formula & space group & case & theory & remark & result & expt. \\
\hline
Al6Te3Se2S & - & sheet & LAK & doubtful & E$_{vac}$ − E$_{CBM}$ 3.31 eV & - \\
Na3SbS4 & I-43m & (001) surface, 7.1 Å film & DFT (PBEsol) & - & surface energy 0.25 J/m² & - \\
Sc2GeHfO7 & Cm & (010) surface, 8.8 Å film & r²SCAN+rVV10 & - & E$_{vac}$ − E$_{CBM}$ 2.57 eV & - \\
AsIn$_3$PSb & P3m1, no. 156 & - & SevenNet-0 (machine-learned potential) & - & c$_{44}$ 12.39 GPa; Poisson's ratio (Voigt–Reuss–Hill average) 0.344; Vickers hardness H$_V$ from an empirical formula 2.074 GPa; longitudinal sound velocity v$_l$ (polycrystalline) 3.347 km s⁻¹; speed of sound (shear waves, polycrystal) 1.632 km s⁻¹; elastic Debye temperature θ$_D$ 174.3 K & - \\
CdI2-type Se$_2$Sn & - & - & vdW-DF-cx & doubtful: it includes the strain energy of another functional's geometry & E$_{form}$ -0.36 eV/atom & formation enthalpy = -120 kJ/mol (298 K, thermochemical tables) \\
rocksalt BaTe & - & (110) surface plane, d$_{slab}$ = 12.5 Å & r²SCAN+rVV10 & - & calculated bandgap 1.51 eV & - \\
C11b Si$_2$W & - & - & DFT-LDA & - & E$_{form}$ -0.43 eV/atom & formation enthalpy = -92.9 kJ/mol (tetragonal) \\
Sn2Ge3Si3 & R3m & - & DFT (PBEsol) & - & N(E) within ~0.4 eV of E$_F$ 0.083 states/eV per atom & - \\
BaSn$_3$ & P6$_3$/mmc, no. 194 & - & LDA (VWN) & - & N(E) within ~0.4 eV of E$_F$ 0.458 states/eV per atom & - \\
N$_3$VZr$_2$ & P$\bar{3}$m1, no. 164 & - & DFT (PBE) & doubtful & N(E) within ~0.2 eV of E$_F$ 0.496 states/eV per atom & - \\
AsGa$_2$P & C2/m, no. 12 & (001) surface plane, d$_{slab}$ = 20.0 Å & DFT-LDA & doubtful: it includes the strain energy of another functional's geometry & surface energy 1.08 J/m² & - \\
AsMn & Pnma, no. 62 & (001) surface plane, d$_{slab}$ = 11.9 Å & AM05 & - & workfunction 4.63 eV & - \\
O$_2$TeY$_2$ & I4/mmm, no. 139 & - & LDA (VWN) & - & calculated minimum direct band gap 2.195 eV & - \\
GeNiPdSi & Pmn2$_1$, no. 31 & (100) surface plane, d$_{slab}$ = 3.4 Å & SevenNet-0 (machine-learned potential) & - & surface energy 0.92 J/m² & - \\
Cd$_2$S$_3$Zn & Imm2, no. 44 & neutral Cd vacancy, 30-atom supercell & DFT (PBE) & doubtful: the moment doesn't fit the electron count, so bands are partly filled on this k-mesh & net μ$_{spin}$ per cell 1.169 μB; maximum local spin moment 0.154 μB & - \\
ZrCuSiAs & P4/nmm & - & DFT (PBE) & - & N(E) within ~0.4 eV of E$_F$ 0.198 states/eV per atom & - \\